bismuth tungstate (Bi2WO6) (space group No. 41) | DFT-r2SCAN | lattice parameter a 5.492 Å | unit-cell parameter b 16.61 Å | c-axis lattice parameter 5.510 Å | density 9.222 g cm⁻³ | average nearest-neighbor distance 1.991 Å | average distance between W and its 4 nearest neighbours 1.843 Å; vs measured: Bi2WO6 (Aea2): a = 5.461 Å (nanostructure, powder XRD, on the paper's own axes); Bi2WO6 (Pca21): density = 9.5 g/cm³
AgCuIn4 (space group No. 69) | DFT-r2SCAN | lattice parameter a 9.436 Å | unit-cell parameter b 9.557 Å | c-axis lattice parameter 11.27 Å
Ni3Sn (space group No. 194), Ag_Sn center, 1 in every 6 substituted | DFT-r2SCAN | lattice parameter a 5.242 Å | c-axis lattice parameter 4.189 Å | mean distance between the dopant and its 12 nearest neighbours 2.626 Å | relative change in volume per atom -0.558 %
Cr2As (space group No. 129), Mo_Cr center (9-fold site), 1 in every 16 substituted | DFT-r2SCAN (remark: doubtful) | lattice parameter a 3.808 Å | c-axis lattice parameter 6.366 Å | mean distance between the dopant and its 9 nearest neighbours 2.736 Å | relative change in volume per atom -0.595 %
Pd2TlSe3 (space group P-3m1), Ir substituting for Pd (6-fold site), 1 in 12 | DFT-r2SCAN (remark: doubtful: two programs disagree under PBEsol) | lattice parameter a 7.447 Å | c-axis lattice parameter 5.787 Å | relative change in volume per atom -2.267 %
tin ditelluride (SnTe2) (space group No. 12), Sb_Te center, 1 in every 16 substituted | rVV10 | lattice parameter a 7.742 Å | unit-cell parameter b 4.491 Å | c-axis lattice parameter 5.687 Å | mean distance between the dopant and its 6 nearest neighbours 3.192 Å | relative change in volume per atom 0.401 %
RhNiCu6 (space group No. 123) | DFT-r2SCAN | lattice parameter a 3.600 Å | c-axis lattice parameter 7.189 Å
W2TiMoTe8 (space group No. 25) | r2SCAN+rVV10 | lattice parameter a 3.574 Å | unit-cell parameter b 14.04 Å | c-axis lattice parameter 6.233 Å
NiZrGeAs (space group No. 129), Co_Ni center, 1 in every 8 substituted | DFT-r2SCAN | lattice parameter a 3.725 Å | c-axis lattice parameter 9.282 Å | mean distance between the dopant and its 8 nearest neighbours 2.507 Å | relative change in volume per atom 0.008 %
La6SnBi (space group No. 123), Ga_Sn center, 1 in every 4 substituted | DFT-r2SCAN | lattice parameter a 5.041 Å | c-axis lattice parameter 10.10 Å | mean distance between the dopant and its 12 nearest neighbours 3.497 Å | relative change in volume per atom -0.704 %
hexagonal gallium(III) sulfide, Mn_Ga center (site 1 of 2), 1 in every 12 substituted | DFT-HSE06 | lattice parameter a 6.539 Å | c-axis lattice parameter 18.13 Å | mean distance between the dopant and its 4 nearest neighbours 2.434 Å | relative change in volume per atom 0.314 %
gamma′-Fe3NiN, Cu_Ni center, 1 in every 8 substituted | DFT-PBEsol | lattice parameter a 3.689 Å | mean distance between the dopant and its 12 nearest neighbours 2.662 Å | relative change in volume per atom -0.849 %
1T-platinum disulfide | rVV10 | lattice parameter a 3.625 Å | c-axis lattice parameter 5.035 Å | density 7.511 g cm⁻³ | average nearest-neighbor distance 2.433 Å | average distance between Pt and its 6 nearest neighbours 2.433 Å; vs measured: a = 3.54, c = 5.02 Å (CdI2 type (C6)), density = 7.66 g/cm³ (298 K)
double perovskite Ca2FeOsO6 | DFT-r2SCAN | lattice parameter a 5.391 Å | unit-cell parameter b 5.531 Å | c-axis lattice parameter 9.382 Å; vs measured: a = 5.393, b = 5.508 Å (on the paper's own axes)
rhombohedral Sb2Te3 (space group R-3m), Lu substituting for Sb, 1 in 14 | r2SCAN+D3(BJ) | lattice parameter a 4.282 Å | c-axis lattice parameter 31.05 Å | mean distance between the dopant and its 6 nearest neighbours 3.026 Å | relative change in volume per atom 0.476 %
RuCo2Al3 (space group P4/mmm) | DFT-r2SCAN | lattice parameter a 2.889 Å | c-axis lattice parameter 8.627 Å
Mn2Pd5Cu (space group I4/mmm), Co substituting for Cu, 1 in 4 | DFT-r2SCAN | lattice parameter a 5.559 Å | c-axis lattice parameter 7.486 Å | mean distance between the dopant and its 12 nearest neighbours 2.734 Å | relative change in volume per atom 0.079 %
hexagonal GST-147 | r2SCAN+rVV10 | lattice parameter a 4.269 Å | c-axis lattice parameter 24.14 Å; vs measured: a = 4.25, c = 23.852 Å (trigonal)
Fe2CoGa (space group No. 123) | DFT-PBEsol | lattice parameter a 3.529 Å | c-axis lattice parameter 3.693 Å
K2PtI6 (space group P4/mnc), Te substituting for I (5-fold site), 1 in 24 | DFT-PBEsol | lattice parameter a 7.408 Å | c-axis lattice parameter 11.78 Å | relative change in volume per atom -0.019 %
HfZr2TaSe8 (space group No. 12), Cl_Se center (site 4 of 4), 1 in every 16 substituted | r2SCAN+D3(BJ) | lattice parameter a 25.63 Å | unit-cell parameter b 3.671 Å | c-axis lattice parameter 6.375 Å | mean distance between the dopant and its 3 nearest neighbours 2.667 Å | relative change in volume per atom -0.779 %
Sr2SbBr (space group No. 166) | DFT-r2SCAN | lattice parameter a 4.804 Å | c-axis lattice parameter 22.27 Å
rock-salt ThGe | DFT-r2SCAN | lattice parameter a 6.090 Å; vs measured: a = 6.053 Å (diffraction)
K2SrBe2F8 (space group No. 166), B_Be center, 1 in every 8 substituted | DFT-r2SCAN | lattice parameter a 5.416 Å | c-axis lattice parameter 20.67 Å | mean distance between the dopant and its 4 nearest neighbours 1.407 Å | relative change in volume per atom 2.985 %
Rh6CoPt2, (100) film, about 11 Å thick (on the ordered crystal's own axes) | DFT-PBEsol | lattice parameter a 3.787 Å | unit-cell parameter b 5.983 Å | average nearest-neighbor distance 2.591 Å | z_max − z_min of the atomic positions 9.866 Å
BeZn3Te4 (space group No. 215), I_Te center, 1 in every 16 substituted | DFT-r2SCAN | lattice parameter a 6.034 Å | mean distance between the dopant and its 4 nearest neighbours 2.830 Å | relative change in volume per atom 1.657 %
ScTeSe (space group No. 63), P_Te center, 12.5% P doping | DFT-r2SCAN | lattice parameter a 4.033 Å | unit-cell parameter b 14.63 Å | c-axis lattice parameter 5.390 Å | mean distance between the dopant and its 4 nearest neighbours 2.663 Å | relative change in volume per atom -2.182 %
thortveitite-type indium disilicate, Ag_In center, 1 in every 6 substituted | DFT-HSE06 | lattice parameter a 6.616 Å | unit-cell parameter b 8.654 Å | c-axis lattice parameter 4.711 Å | mean distance between the dopant and its 6 nearest neighbours 2.179 Å | relative change in volume per atom -0.093 %
Au3Cu5 (space group No. 65), Ag_Cu center (site 1 of 3), 1 in every 20 substituted | DFT-r2SCAN | lattice parameter a 7.385 Å | unit-cell parameter b 7.791 Å | c-axis lattice parameter 3.895 Å | mean distance between the dopant and its 12 nearest neighbours 2.755 Å | relative change in volume per atom 1.269 %
Ag2Cu3In (space group No. 156), Mg_Ag center (site 3 of 4), 1 in every 16 substituted | DFT-PBEsol | lattice parameter a 2.862 Å | c-axis lattice parameter 25.77 Å | mean distance between the dopant and its 12 nearest neighbours 2.842 Å | relative change in volume per atom 0.299 %
ordered In0.75Ga0.25Se0.75S0.25 (space group No. 26) | HSE06+D3 | lattice parameter a 3.918 Å | unit-cell parameter b 6.787 Å | c-axis lattice parameter 16.95 Å | density 5.034 g cm⁻³ | average nearest-neighbor distance 2.521 Å | mean interlayer distance 8.475 Å
HfNiAl5 (space group No. 123), Zr_Hf center, 1 in every 4 substituted | DFT-r2SCAN | lattice parameter a 4.100 Å | c-axis lattice parameter 6.643 Å | mean distance between the dopant and its 12 nearest neighbours 2.885 Å | relative change in volume per atom 0.283 %